Computed values

Task: estimate the MACE-MPA-0 (machine-learned potential) result for GaAlSe$_{3}$ [No. 167].
Answer: C44 13.53 GPa

Q: What does PBEsol give for TiZrTaV [No. 25]?
A: The cell volume per atom is 17.2 Å³ per atom.

Q: What does PET-OMAD-S (machine-learned potential) give for Cs$_{6}$OCl$_{4}$ [No. 167]?
A: The cell volume per atom is 37.3 Å³ per atom.
When it is measured, the volume is 38.18 Å³/atom (diffraction).

Task: estimate the PBE+U result for Cs$_{4}$K$_{2}$Ni$_{2}$O$_{5}$ [No. 12].
Answer: cell volume per atom 23.5 Å³ per atom

Q: What does PBEsol give for ordered Hf$_{0.25}$Zr$_{0.75}$O$_{2}$ [No. 25] (ε_[001] = +1.2%, uniaxial)?
A: The unit cell dimension a is 3.574 Å, the b is 7.146 Å, the c lattice constant is 5.226 Å, the mass density is 7.218 g/cm3, the average nearest-neighbor distance is 2.065 Å and the min. O–1NN distance is 2.057 Å.

Task: estimate the PBEsol result for Ni$_{2}$MgGe [No. 225].
Answer: cell volume per atom 12.4 Å³ per atom

Task: estimate the PBEsol+D3(BJ) result for BaF3K [Pm-3m] (remark: doubtful).
Answer: m$_{h}$* (harmonic average over directions) 1.692 m0

Q: What does PBE give for GeSi$_{2}$O$_{6}$ [No. 21] (+3% strain along [010], no Poisson relaxation)?
A: The σ (uniaxial, tension positive) is 4.465 GPa.

Q: What does r2SCAN give for Fe$_{3}$Sn [No. 221]?
A: The DOS near E$_{F}$ (about ±0.2 eV) is 0.404 states/eV per atom, the mean Fermi speed is 5.543 10⁵ m/s, the near-E$_{F}$ spin polarization is -16.21 % and the maximum local spin moment is 2.768 Bohr magnetons.
Experimentally, Fe3Sn (P63/mmc) has an ordered moment of 2.2 μB (for Fe, saturation magnetisation).

Q: What does PET-MAD-S 1.6+D3(BJ) (machine-learned potential) give for GeSiO4 [P321] (+2% uniaxial strain along [0001])?
A: The cell volume per atom is 16.3 Å³ per atom.

Task: estimate the PBEsol+D3(BJ) result for CsSnI$_{3}$ [No. 221] (fixed CsSnBr$_{3}$ cell).
Answer: G$_{VRH}$ 13.62 GPa, E$_{VRH}$ 36.95 GPa, C11 96.24 GPa, C12 16.24 GPa, C44 5.27 GPa and VRH Poisson's ratio 0.356

Task: estimate the MACE-MPA-0 (machine-learned potential) result for Al$_{3}$SbAs$_{2}$ [No. 156] (-4.5% (0001) biaxial strain, out-of-plane dimension fixed).
Answer: strain energy per atom 57.46 meV per atom and half-trace of the in-plane stress tensor (compression negative) -8.955 GPa

Q: What does optB88-vdW give for AgCu$_{2}$Al [No. 166]?
A: The cell volume per atom is 14.2 Å³ per atom.

Task: estimate the PET-OMAD-S (machine-learned potential) result for ordered Cd$_{0.75}$Hg$_{0.25}$Se [No. 215].
Answer: cell volume per atom 28.3 Å³ per atom

Task: estimate the PBEsol result for Cr2MnB2 [P4/mbm] (on the lattice of W2MnB2).
Answer: net magnetic moment μ 0.54 Bohr magnetons per atom

Task: estimate the AM05 result for Ba$_{2}$BiNbO$_{6}$ [No. 123].
Answer: DOS near E$_{F}$ (about ±0.2 eV) 0.116 states/eV per atom